Computed values

K2NiF4-type Ca2SiO4 was studied in r2SCAN, where its frequency of the strongest Raman-active phonon equals 334 1/cm, its integrated intensity of the strongest Raman line as a percentage of the total equals 75, its absolute Raman efficiency of the dominant peak equals 31 ×10⁻⁹ per cm per sr, its total Raman efficiency S_tot equals 41 ×10⁻⁹ per cm per sr and its average ion-clamped dielectric constant equals 3.50.

Within r2SCAN, Al2 Ge2 O7 [#15] is found to have a frequency of the strongest Raman-active phonon of 399 1/cm, an integrated intensity of the strongest Raman line as a percentage of the total of 17, an absolute Raman efficiency of the dominant peak of 38 ×10⁻⁹ per cm per sr, a total Raman efficiency S_tot of 220 ×10⁻⁹ per cm per sr and an average ion-clamped dielectric constant of 2.96.

Within r2SCAN, Al4B6O15 [R3] is found to have a frequency of the strongest Raman-active phonon of 402 1/cm, an integrated intensity of the strongest Raman line as a percentage of the total of 16, an absolute Raman efficiency of the dominant peak of 7.4 ×10⁻⁹ per cm per sr, a total Raman efficiency S_tot of 47 ×10⁻⁹ per cm per sr and an average ion-clamped dielectric constant of 2.58.

C3 Ga1 N1 Si3 [#6] was studied in r2SCAN, where its frequency of the strongest Raman-active phonon equals 707 1/cm, its integrated intensity of the strongest Raman line as a percentage of the total equals 16, its absolute Raman efficiency of the dominant peak equals 32 ×10⁻⁹ per cm per sr, its total Raman efficiency S_tot equals 210 ×10⁻⁹ per cm per sr and its average ion-clamped dielectric constant equals 6.26.

Within r2SCAN, Hf3 O8 Ti1 [#2] is found to have a frequency of the strongest Raman-active phonon of 139 1/cm, an integrated intensity of the strongest Raman line as a percentage of the total of 15, an absolute Raman efficiency of the dominant peak of 220 ×10⁻⁹ per cm per sr, a total Raman efficiency S_tot of 1500 ×10⁻⁹ per cm per sr and an average ion-clamped dielectric constant of 5.04.

Within r2SCAN, Hf3 O8 Si1 [#121] is found to have a frequency of the strongest Raman-active phonon of 364 1/cm, an integrated intensity of the strongest Raman line as a percentage of the total of 22, an absolute Raman efficiency of the dominant peak of 58 ×10⁻⁹ per cm per sr, a total Raman efficiency S_tot of 260 ×10⁻⁹ per cm per sr and an average ion-clamped dielectric constant of 4.35.

Within r2SCAN, Cl2 H12 Sr7 [#174] is found to have a frequency of the strongest Raman-active phonon of 668 1/cm, an integrated intensity of the strongest Raman line as a percentage of the total of 17, an absolute Raman efficiency of the dominant peak of 35 ×10⁻⁹ per cm per sr, a total Raman efficiency S_tot of 210 ×10⁻⁹ per cm per sr and an average ion-clamped dielectric constant of 3.62.

B3 K1 O6 Zn1 [#2] was studied in r2SCAN, where its frequency of the strongest Raman-active phonon equals 767 1/cm, its integrated intensity of the strongest Raman line as a percentage of the total equals 10, its absolute Raman efficiency of the dominant peak equals 5.7 ×10⁻⁹ per cm per sr, its total Raman efficiency S_tot equals 60 ×10⁻⁹ per cm per sr and its average ion-clamped dielectric constant equals 2.47.

O8 Si1 Zr3 [#121] was studied in r2SCAN, where its frequency of the strongest Raman-active phonon equals 577 1/cm, its integrated intensity of the strongest Raman line as a percentage of the total equals 20, its absolute Raman efficiency of the dominant peak equals 90 ×10⁻⁹ per cm per sr, its total Raman efficiency S_tot equals 450 ×10⁻⁹ per cm per sr and its average ion-clamped dielectric constant equals 4.62.

Within r2SCAN, Ag1 Al1 Ge1 S4 [#82] is found to have a frequency of the strongest Raman-active phonon of 294 1/cm, an integrated intensity of the strongest Raman line as a percentage of the total of 34, an absolute Raman efficiency of the dominant peak of 1100 ×10⁻⁹ per cm per sr, a total Raman efficiency S_tot of 3100 ×10⁻⁹ per cm per sr and an average ion-clamped dielectric constant of 5.28.

Within r2SCAN, O8 Sr1 Te3 [#84] is found to have a frequency of the strongest Raman-active phonon of 723 1/cm, an integrated intensity of the strongest Raman line as a percentage of the total of 33, an absolute Raman efficiency of the dominant peak of 780 ×10⁻⁹ per cm per sr, a total Raman efficiency S_tot of 2300 ×10⁻⁹ per cm per sr and an average ion-clamped dielectric constant of 4.71.

As1 O5 Sb1 [#19] was studied in r2SCAN, where its frequency of the strongest Raman-active phonon equals 499 1/cm, its integrated intensity of the strongest Raman line as a percentage of the total equals 28, its absolute Raman efficiency of the dominant peak equals 150 ×10⁻⁹ per cm per sr, its total Raman efficiency S_tot equals 540 ×10⁻⁹ per cm per sr and its average ion-clamped dielectric constant equals 3.13.

Within r2SCAN, O6 Sb2 Ti1 Zn1 [#1] is found to have a frequency of the strongest Raman-active phonon of 69 1/cm, an integrated intensity of the strongest Raman line as a percentage of the total of 22, an absolute Raman efficiency of the dominant peak of 580 ×10⁻⁹ per cm per sr, a total Raman efficiency S_tot of 2600 ×10⁻⁹ per cm per sr and an average ion-clamped dielectric constant of 4.99.

half-Heusler NbCoSn was studied in r2SCAN, where its frequency of the strongest Raman-active phonon equals 210 1/cm, its integrated intensity of the strongest Raman line as a percentage of the total equals 70, its absolute Raman efficiency of the dominant peak equals 12000 ×10⁻⁹ per cm per sr, its total Raman efficiency S_tot equals 17000 ×10⁻⁹ per cm per sr and its average ion-clamped dielectric constant equals 21.96.

NdNi2Al3 [P6/mmm] was studied in r2SCAN, where its frequency of the strongest Raman-active phonon equals 129 1/cm.

Within r2SCAN+rVV10 and r2SCAN, As1 Ga1 Ge1 S1 [#156] is found to have a frequency of the strongest Raman-active phonon of 164 1/cm, an integrated intensity of the strongest Raman line as a percentage of the total of 58, an absolute Raman efficiency of the dominant peak of 6700 ×10⁻⁹ per cm per sr, a total Raman efficiency S_tot of 11000 ×10⁻⁹ per cm per sr and an average ion-clamped dielectric constant of 8.34.

As2 Ca1 Sr1 Zn1 [#36] was studied in r2SCAN+rVV10 and r2SCAN, where its frequency of the strongest Raman-active phonon equals 108 1/cm, its integrated intensity of the strongest Raman line as a percentage of the total equals 16, its absolute Raman efficiency of the dominant peak equals 580 ×10⁻⁹ per cm per sr, its total Raman efficiency S_tot equals 3500 ×10⁻⁹ per cm per sr and its average ion-clamped dielectric constant equals 9.12.

Mg1 O5 Se2 [#60] was studied in r2SCAN, where its frequency of the strongest Raman-active phonon equals 861 1/cm, its integrated intensity of the strongest Raman line as a percentage of the total equals 21, its absolute Raman efficiency of the dominant peak equals 420 ×10⁻⁹ per cm per sr, its total Raman efficiency S_tot equals 2000 ×10⁻⁹ per cm per sr and its average ion-clamped dielectric constant equals 3.47.

As1 Au3 S3 [#161] was studied in r2SCAN, where its frequency of the strongest Raman-active phonon equals 64 1/cm, its integrated intensity of the strongest Raman line as a percentage of the total equals 23, its absolute Raman efficiency of the dominant peak equals 4300 ×10⁻⁹ per cm per sr, its total Raman efficiency S_tot equals 19000 ×10⁻⁹ per cm per sr and its average ion-clamped dielectric constant equals 8.58.

Cl6 Er1 Na3 [#14] was studied in r2SCAN+rVV10 and r2SCAN, where its frequency of the strongest Raman-active phonon equals 281 1/cm, its integrated intensity of the strongest Raman line as a percentage of the total equals 17, its absolute Raman efficiency of the dominant peak equals 18 ×10⁻⁹ per cm per sr, its total Raman efficiency S_tot equals 110 ×10⁻⁹ per cm per sr and its average ion-clamped dielectric constant equals 2.69.

Within r2SCAN, quartz-type BPO4 [P3121] is found to have a frequency of the strongest Raman-active phonon of 563 1/cm, an integrated intensity of the strongest Raman line as a percentage of the total of 25, an absolute Raman efficiency of the dominant peak of 29 ×10⁻⁹ per cm per sr, a total Raman efficiency S_tot of 120 ×10⁻⁹ per cm per sr and an average ion-clamped dielectric constant of 2.69. In the lab, BPO4 (tetragonal I-4) shows an electronic permittivity of 2.7 (single crystal, in the basal plane, 300 K, FTIR reflectivity).

La3ZnAlS7 [P63] was studied in r2SCAN, where its frequency of the strongest Raman-active phonon equals 327 1/cm, its integrated intensity of the strongest Raman line as a percentage of the total equals 23, its absolute Raman efficiency of the dominant peak equals 330 ×10⁻⁹ per cm per sr, its total Raman efficiency S_tot equals 1500 ×10⁻⁹ per cm per sr and its average ion-clamped dielectric constant equals 6.14.

Within r2SCAN, Li2 Nb1 O6 Ta1 [#146] is found to have a frequency of the strongest Raman-active phonon of 609 1/cm, an integrated intensity of the strongest Raman line as a percentage of the total of 22, an absolute Raman efficiency of the dominant peak of 860 ×10⁻⁹ per cm per sr, a total Raman efficiency S_tot of 3900 ×10⁻⁹ per cm per sr and an average ion-clamped dielectric constant of 4.79.

RbY(SeO3)Cl2 [P-1] was studied in r2SCAN, where its frequency of the strongest Raman-active phonon equals 862 1/cm, its integrated intensity of the strongest Raman line as a percentage of the total equals 34, its absolute Raman efficiency of the dominant peak equals 110 ×10⁻⁹ per cm per sr, its total Raman efficiency S_tot equals 320 ×10⁻⁹ per cm per sr and its average ion-clamped dielectric constant equals 2.65.